Computed values

[GFN1-xTB (tight binding)] Al2Ga2NAs3 [Pm]: atomic volume = 19.7 Å³/atom
[RPBE+D3] wurtzite AlAs [P6_3mc]: atomic volume = 23.2 Å³/atom [observed: AlAs (F-43m): volume 22.67 Å³/atom (diffraction)]
[DFT (PBE)] HfNiSi [F-43m], at 16 GPa: atomic volume = 14.8 Å³/atom
[PET-OMAD-S (machine-learned potential)] Ni2NBr [P-4m2]: atomic volume = 14.6 Å³/atom
[MS2] ordered InP0.25As0.75 [P-43m], +0.8% uniaxial strain along [111]: atomic volume = 27.8 Å³/atom
[PBE+U] CsAgCrO3 [C2/c]: atomic volume = 19.6 Å³/atom
[SevenNet-l3i5+D3(BJ) (machine-learned potential)] HgCd7S6Se2 [Cm]: atomic volume = 26.2 Å³/atom
[DFT (PBEsol)] BaCa2F6 [P-3m1]: atomic volume = 15.4 Å³/atom